DFT results

Within GFN1-xTB (tight binding), ordered Ga0.8Al0.2As (R3m) is found to have an incompressibility of 57 GPa.
Co4NiAl5 (P4/m) (-3.6% biaxial strain in the (001) plane, other dimensions held) was studied in GGA-PBEsol, where its average DOS within approximately ±0.2 eV of the Fermi level equals 0.572 states/eV per atom and its max. atomic spin moment m_s equals 0.000 μ_B.
Within HSE03, Cd3S2Te (I-4m2) is found to have a calculated band gap E_g of 1.17 eV.
Within optB88-vdW, rock salt NbC (Fm-3m) is found to have a C44 of 161.9 GPa, a Poisson's ratio (Voigt–Reuss–Hill average) of 0.230, a polycrystalline longitudinal sound velocity of 8.574 km s⁻¹, a transverse elastic wave velocity in the polycrystal of 5.079 km s⁻¹ and a Debye temperature (elastic) of 743.1 K. Measurements on NbC (Fm-3m) find a C44 of 150 GPa (rock salt, single crystal), a Poisson's ratio of 0.21 (fcc) and a Debye temperature of 761 K (NaCl type, calorimetric).
Within DFT-LDA, CuAlSiSe4 (Ama2) (remark: doubtful) is found to have an average DOS within approximately ±0.4 eV of the Fermi level of 0.291 states/eV per atom.
Mg8Cr2Ir15 (C2/m) was studied in GGA-PBE, where its volume equals 16.5 A^3/atom.
Within HSE, a sheet of GeBiSbTe4 (+2% uniaxial strain in its plane, at right angles to a shortest lattice vector) is found to have a calculated E_g^dir of 0.699 eV.
CoCuGa2 (Pmn21) was studied in r²SCAN (remark: doubtful: it includes the strain energy of another functional's geometry), where its formation enthalpy equals -0.05 eV atom⁻¹.
ordered Cd0.5Zn0.5WO4 (P2) was studied in GGA-PBE, where its Debye temperature (elastic) equals 318.6 K.
Within SevenNet-l3i5 (machine-learned potential), LiRuPb2 (Fm-3m) is found to have a polycrystalline longitudinal sound velocity of 3.020 km s⁻¹, a transverse elastic wave velocity in the polycrystal of 0.838 km s⁻¹ and a Debye temperature (elastic) of 104.8 K.
V4W4SnSi3 (P-43m) was studied in PET-OMat-S (machine-learned potential), where its formation enthalpy equals 0.66 eV atom⁻¹.
ordered ScGa0.5Al0.5O3 (P-6m2) (-0.75% uniaxial strain along [1-100]) was studied in GGA-PBEsol, where its harmonic mean of the directional hole effective masses equals 1.147 m_e, its strain energy equals 0.406 meV per atom and its uniaxial stress σ (positive in tension) equals -1.646 GPa.
Within DFT-LDA, wurtzite LiF (P63mc) is found to have a total energy with respect to the NaCl-type structure of 56.09 meV per atom.
Within GGA-PBE, NbVO5 (Cm) (-3.6% biaxial strain in the (001) plane, other dimensions held) is found to have a calculated band gap E_g of 1.60 eV.
Within PET-OMAD-S (machine-learned potential), alpha-Ti is found to have a volume of 16.7 A^3/atom. Experimentally, it has a volume of 17.64 Å³/atom (diffraction).
ordered HfSn0.5Si0.5O4 (I-4m2) was studied in PET-OMat-S (machine-learned potential), where its incompressibility equals 197 GPa.
ZrTiInN (P-6m2) (-2.25% biaxial strain in the (0001) plane) was studied in rSCAN, where its calculated band gap E_g equals 0.00 eV.
Within PET-OMat-S (machine-learned potential), Ag2TaNbO6 (R3) is found to have a volume of 12.6 A^3/atom.
Within GGA-PBE, Fe2P-type Ni2P (-2.4% uniaxial strain along [0001]) (remark: doubtful) is found to have a strain energy of 1.915 meV per atom.
Within PET-OMat-S (machine-learned potential), Pd2AgLi (Fm-3m) is found to have a formation enthalpy of -0.22 eV atom⁻¹.
Within GGA-PBEsol, ordered Ta0.5Nb0.5C (Imm2) is found to have a transverse elastic wave velocity in the polycrystal of 3.420 km s⁻¹ and a Debye temperature (elastic) of 507.1 K.
In5Al2PAs6 (Imm2) was studied in GGA-PBEsol, where its distance from P to its farthest first-shell neighbor equals 2.557 Å.
VNbCN (Pmm2) was studied in GGA-PBEsol, where its average DOS within approximately ±0.2 eV of the Fermi level equals 0.512 states/eV per atom.
A two-dimensional (2D) nanosheet of CdBi2Te4 was studied in GGA-PBEsol, where its E_vac − E_CBM equals 4.43 eV.
Within MACE-MPA-0 (machine-learned potential), Pb3ZrTi2O9 (Cmmm) (at 6 GPa) is found to have a volume of 12.9 A^3/atom.
Ti5Te4 (I4/m) (at 4 GPa) was studied in GGA-PBE, where its volume change equals -4.985 %.
Within GGA-PBEsol, rutile-type WO2 (+2.4% biaxial strain in the (001) plane) is found to have an average of the two in-plane principal stresses (tension taken as positive) of 15.82 GPa.
Within GGA-PBE, LiAg2Al (P4/mmm) (+0.5% biaxial strain in the (001) plane) is found to have a strain component in the direction normal to (001) of -0.410 %.
NbO (Pm-3m) (+1% biaxial strain in the (001) plane) was studied in MACE-MPA-0 (machine-learned potential) (remark: without LO-TO splitting), where its highest optical phonon frequency at Γ equals 456 cm⁻¹.
RuCoGa2 (Fm-3m) was studied in PET-OMAD-S (machine-learned potential), where its incompressibility equals 198 GPa.
PdNiGe2 (Pmn21) (+0.5% uniaxial strain along [001]) was studied in MACE-MPA-0 (machine-learned potential), where its volume equals 15.2 A^3/atom.
Within r²SCAN, YB2 (P6/mmm) (on the lattice of ScB2) is found to have a C13 of 202.7 GPa, a C33 of 585.1 GPa, a C44 of 281.2 GPa, a Poisson's ratio (Voigt–Reuss–Hill average) of 0.201, a polycrystalline longitudinal sound velocity of 9.942 km s⁻¹ and a transverse elastic wave velocity in the polycrystal of 6.082 km s⁻¹.